CaHPO$_{4}$ (P2$_{1}$)
functional: PBEsol
ΔE$_{f}$: -2.5 eV atom⁻¹
expt.: CaHPO4 (P-1): formation enthalpy = -1814.4 kJ/mol (single crystal, 298 K)

MoS2: monolayer MoS2 with 2 C and 1 O added, and 2 S removed, structure 5191a3
functional: r2SCAN
E − E$_{initial}$: -0.81 eV

GaN: GaN with 3 F added and 1 Ga removed, in charge state +1, structure 3cb52f
functional: r2SCAN
E − E$_{initial}$: 0.21 eV

AcGaGe (I4$_{1}$md)
functional: PBEsol
ρ: 8.26 g/cm3
DOS(E$_{F}$): 0.31 per eV per atom

L12 ScAl$_{3}$
functional: r²SCAN+rVV10
net spin moment: 0.0 μ_B/atom

ScZrF$_{7}$ (P4$_{2}$nm), element: F, temperature: 800, vacancies: 0
functional: PET-MAD corrected by r²SCAN, by classical dynamics
log₁₀ F tracer diffusivity (or upper bound) in the defect-free crystal at 800 K from MD with a DFT-corrected potential: -5.94 cm²/s
log₁₀ σ_F (ionic, 800 K, perfect crystal, value or upper limit): -1.04 log₁₀ of S/cm
activation energy for F diffusion in the perfect crystal from MD with a DFT-corrected potential: 0.35 eV

HgNi$_{2}$S$_{2}$ (I4/mmm)
functional: PBE
net spin moment: 0.0 μ_B/atom

AlSnTaO$_{6}$ (P4$_{2}$nm)
functional: r²SCAN+rVV10
volume: 11 A^3/atom

MgCd$_{3}$Se$_{4}$ on +0.5%-strained In$_{2}$PAs (cation first)
functional: our DFT code (PBE)
remark: positive if it keeps its carrier in the second material
offset between the valence band maxima: 1.10 eV

FrSbO$_{3}$ (R$\bar{3}$)
functional: rev-vdW-DF2
ΔE$_{f}$: -1.6 eV atom⁻¹

CsBaInTe$_{3}$ (Cmcm)
functional: r²SCAN+rVV10
ΔE$_{f}$: -1.3 eV atom⁻¹

AgTe (Fm-3m)
functional: r2SCAN
net spin moment: 0.0 μ_B/atom

Mg-doped InP (1.8×10¹⁴ cm⁻³) under −0.165% strain
functional: VASP (r²SCAN)
impurity binding energy: 36.5 meV
square root of the mean-square radius: 2.92 nm
carrier freeze-out temperature: 54.5 K

K$_{2}$Zn$_{3}$S$_{4}$ (Ibam), ion: Zn, by: vacancy, directions: 1
functional: r²SCAN (on a learned potential's structures, which DFT didn't relax again where its forces were small, with any size correction from that potential's own relaxations)
activation energy for zinc vacancy hopping: 0.41 eV

covellite CuS (P63/mmc)
functional: r2SCAN
volume: 17 A^3/atom
expt.: volume = 17.04 Å³/atom (diffraction)

Pd$_{3}$Au/Pd(111) system at a strain of −0.2% and a temperature of 60 °C
functional: RPBE energies in a Boltzmann average over cells with 0 to 3 CO
CO* coverage: 0.50 ML